{"compound": "BaPtSi₃", "space_group": "I4mm", "system": "-4.5% biaxial (001) strain at constant perpendicular cell length", "method": "r2SCAN", "computed Eg [eV]": 0.00, "experimental value": "unstrained BaPtSi3 (I4mm): band gap = 0 eV (a metal, no gap)"}
{"compound": "InGa2Al3As6", "space_group": "P3m1", "system": "+1.6% uniaxial strain along [11-20]", "method": "HSE06", "computed Eg [eV]": 1.26}